Computed values

rSCAN run on Li3PS2Se2 in #42, [001] axis strained uniaxially by -3% finished: hole effective mass mh* harmonically averaged over directions = 1.224 mₑ
GLLB-SC run on BLiO2 in #14, (001) biaxial strain, ε = -1.5% finished: hole effective mass mh* harmonically averaged over directions = 2.008 mₑ
DFT-PBE run on ZnHfO3 in R3c (remark: doubtful) finished: hole effective mass mh* harmonically averaged over directions = 2.381 mₑ
DFT-PBE run on INa3O in #221 finished: hole effective mass mh* harmonically averaged over directions = 1.273 mₑ
DFT-PBE run on LuO3Y in #156 finished: hole effective mass mh* harmonically averaged over directions = 0.877 mₑ, GH = 41.64 GPa, Young's modulus (Voigt–Reuss–Hill average) = 114.2 GPa, single-crystal elastic constant C11 = 252.5 GPa, single-crystal elastic constant C12 = 144.1 GPa
PBE+D3(BJ) run on GaInO4Zn in #160, (0001) biaxial strain, ε = -1.5% finished: hole effective mass mh* harmonically averaged over directions = 0.991 mₑ, energy relative to the unstrained structure = 4.443 meV per atom, mean in-plane stress (negative in compression) = -4.151 GPa
DFT-PBEsol run on Al4CdSe8Zn in #5 (remark: doubtful) finished: hole effective mass mh* harmonically averaged over directions = 0.405 mₑ
GFN1-xTB (tight binding) run on AlB5P6 in #8, [100] axis strained uniaxially by -0.8% finished: hole effective mass mh* harmonically averaged over directions = 0.235 mₑ, energy relative to the unstrained structure = 0.638 meV per atom, tension-positive uniaxial stress = -1.901 GPa
DFT-PBEsol run on MnTiO3 in R3c, at 4 GPa (remark: doubtful) finished: hole effective mass mh* harmonically averaged over directions = 4.208 mₑ
DFT-PBE run on Cu2GaInO4 in #10 (remark: doubtful) finished: hole effective mass mh* harmonically averaged over directions = 1.095 mₑ
DFT-PBEsol run on SnGe2Si3N8 in Pm, +3.6% biaxial strain in the (001) plane (remark: doubtful) finished: hole effective mass mh* harmonically averaged over directions = 1.436 mₑ, energy relative to the unstrained structure = 23.13 meV per atom
DFT-r2SCAN run on C2CaK2O6 in #166, (0001) biaxial strain, ε = -1.5% (remark: doubtful) finished: hole effective mass mh* harmonically averaged over directions = 2.186 mₑ
PW91 run on cubic Br3CsPb, [111] axis strained uniaxially by -0.8% finished: hole effective mass mh* harmonically averaged over directions = 0.171 mₑ, energy relative to the unstrained structure = 0.106 meV per atom, tension-positive uniaxial stress = -0.095 GPa [experimental value: unstrained Br3CsPb (Pnma): hole mass = 0.26 m_e (angle-resolved photoelectron spectroscopy)]
DFT-PBEsol run on BaO6SrTi2 in #123 (remark: doubtful) finished: hole effective mass mh* harmonically averaged over directions = 1.127 mₑ
DFT-PBEsol run on Sr2CrN3 in P-1, at 3 GPa (remark: doubtful) finished: hole effective mass mh* harmonically averaged over directions = 1.554 mₑ
DFT-r2SCAN run on As6B5Ga in #25 finished: hole effective mass mh* harmonically averaged over directions = 0.271 mₑ